{"compound": "Cu2Al5", "space_group": "P-1", "method": "MACE-MPA-0 (machine-learned potential)", "remark": "doubtful", "formation energy from the elements [eV atom⁻¹]": -0.1}
{"compound": "Au₂Cs₂I₃Br₃", "space_group": "Fmm2", "method": "PBE+D3(BJ)", "remark": "doubtful: it includes the strain energy of another functional's geometry", "formation energy from the elements [eV atom⁻¹]": -1.0}
{"compound": "VHfN₂", "space_group": "P-6m2", "method": "PBEsol", "remark": "doubtful: it includes the strain energy of another functional's geometry", "formation energy from the elements [eV atom⁻¹]": -1.5}
{"compound": "ordered Sn₀.₅Ge₀.₅Se", "space_group": "Pmc2₁", "method": "PET-OMat-S (machine-learned potential)", "remark": "doubtful: it includes the strain energy of another functional's geometry", "formation energy from the elements [eV atom⁻¹]": -0.3}
{"compound": "ordered GeSe₀.₅Te₀.₅", "space_group": "Cm", "method": "vdW-DF-cx", "remark": "doubtful: it includes the strain energy of another functional's geometry", "formation energy from the elements [eV atom⁻¹]": -0.2}
{"compound": "Pt₄SnSe₁₀", "space_group": "C2/m", "method": "PET-MAD-S 1.6 (machine-learned potential)", "remark": "doubtful: it includes the strain energy of another functional's geometry", "formation energy from the elements [eV atom⁻¹]": -0.4}
{"compound": "WTaTi₂N₂", "space_group": "P4mm", "method": "PBEsol", "formation energy from the elements [eV atom⁻¹]": -0.7}
{"compound": "pyrite PtP₂", "method": "PBEsol", "formation energy from the elements [eV atom⁻¹]": -0.8}
{"compound": "ordered Mg₀.₅Zn₀.₅Cl₂", "space_group": "C2/m", "system": "sheet, 1 layer", "method": "LDA", "remark": "doubtful: it includes the strain energy of another functional's geometry", "formation energy from the elements [eV atom⁻¹]": -1.7}
{"compound": "Ti2Cu", "space_group": "I4/mmm", "observed": "formation enthalpy = -24.6 kJ/mol, or -0.08499 eV/atom (calorimetry)", "method": "vdW-DF-C09", "remark": "doubtful: it includes the strain energy of another functional's geometry", "formation energy from the elements [eV atom⁻¹]": -0.1}
{"compound": "Sr2NF", "space_group": "R-3m", "method": "AM05", "remark": "doubtful: it includes the strain energy of another functional's geometry", "formation energy from the elements [eV atom⁻¹]": -2.1}
{"compound": "HgCdPbSeTe₂", "space_group": "Cm", "method": "PET-MAD-S 1.6 (machine-learned potential)", "formation energy from the elements [eV atom⁻¹]": -0.4}
{"compound": "Ni3Zn2Ga", "space_group": "P4/mmm", "method": "MACE-MPA-0 (machine-learned potential)", "formation energy from the elements [eV atom⁻¹]": -0.3}
{"compound": "Ga₃SbS₄", "space_group": "I4/mmm", "method": "MACE-MPA-0 (machine-learned potential)", "formation energy from the elements [eV atom⁻¹]": -0.3}
{"compound": "ordered Al₀.₅In₀.₅N", "space_group": "P2/m", "method": "PET-OMat-S (machine-learned potential)", "formation energy from the elements [eV atom⁻¹]": -0.3}
{"compound": "PdNiSi", "space_group": "Amm2", "method": "PBEsol", "formation energy from the elements [eV atom⁻¹]": -0.6}
{"compound": "Cs2PbGeBr6", "space_group": "Fm-3m", "method": "PBE", "remark": "doubtful: it includes the strain energy of another functional's geometry", "formation energy from the elements [eV atom⁻¹]": -1.3}
{"compound": "frohbergite (FeTe₂)", "observed": "formation enthalpy = -17.2 kcal/mol, or -0.249 eV/atom (298 K)", "method": "SevenNet-0 (machine-learned potential)", "formation energy from the elements [eV atom⁻¹]": -0.2}
{"compound": "ordered Sn₀.₅Ge₀.₅O₂", "space_group": "Cmmm", "method": "BLYP", "remark": "doubtful: it includes the strain energy of another functional's geometry", "formation energy from the elements [eV atom⁻¹]": -1.3}
{"compound": "MnBaGe", "space_group": "P4/nmm", "method": "PBE", "remark": "doubtful: it includes the strain energy of another functional's geometry", "formation energy from the elements [eV atom⁻¹]": -0.2}
{"compound": "gamma′-AlCu₃", "observed": "AlCu3 (phase not stated): formation enthalpy = -16.8 kcal/mol (298 K)", "method": "PBEsol+D3(BJ)", "remark": "doubtful: it includes the strain energy of another functional's geometry", "formation energy from the elements [eV atom⁻¹]": -0.2}
{"compound": "GaAs", "observed": "formation enthalpy = -71 kJ/mol (298 K)", "method": "SCAN", "remark": "doubtful: it includes the strain energy of another functional's geometry", "formation energy from the elements [eV atom⁻¹]": -0.4}
{"compound": "SnAl₂Ga₄Li₄Ge", "space_group": "Cm", "method": "PBE", "remark": "doubtful: it includes the strain energy of another functional's geometry", "formation energy from the elements [eV atom⁻¹]": -0.2}
{"compound": "ZnMgSr₄N₄", "space_group": "Cmmm", "method": "SevenNet-l3i5 (machine-learned potential)", "formation energy from the elements [eV atom⁻¹]": -0.6}